Formula & Symmetry & Case & lab value & Functional & Result \\
\hline
SSe$_3$SnV & P3m1, #156 & using the VPtSSe$_3$ cell parameters & - & rev-vdW-DF2 & average DOS within approximately ±0.2 eV of the Fermi level 0.508 states/eV per atom; spin polarization P close to the Fermi level 73.85 %; largest on-site spin moment 1.309 Bohr magnetons \\
SnGe & P63/mmc & - & - & PBEsol & formation energy per atom 0.15 eV/atom \\
ordered Mg$_3$P$_{0.5}$As$_{1.5}$ & R$\bar{3}$m, #166 & - & - & SevenNet-0 (machine-learned potential) & elastic constant C$_{44}$ 28.67 GPa \\
B2 IRb & - & -2% (001) biaxial strain & unstrained IRb (Fm-3m): volume 49.47 Å³/atom (diffraction) & PBEsol & volume per atom 39.9 A^3/atom \\
zinc blende GaSb & - & - & a = 6.09 Å (cubic, single crystal), density 5610 kg/m³ (zincblende, 298 K) & LDA & a-axis length 6.056 Å; volumetric mass density 5.726 g/cm³; mean nearest-neighbour (NN) spacing 2.622 Å; shortest Sb nearest-neighbour distance 2.622 Å; distance from antimony to the furthest atom in its first coordination sphere 2.622 Å \\
Ag$_2$Li & P6/mmm, #191 & - & - & PBE+D3(BJ) & average DOS within approximately ±0.2 eV of the Fermi level 0.279 states/eV per atom; average Fermi velocity 11.41 10⁵ m/s \\
AlGaInN$_3$ & P3m1, #156 & P = 6 GPa & - & PET-OMat-S (machine-learned potential) & volume per atom 12.3 A^3/atom \\
AlGa$_2$P$_3$ & Cm, #8 & - & - & HSE06 & calculated electronic band gap 2.30 eV \\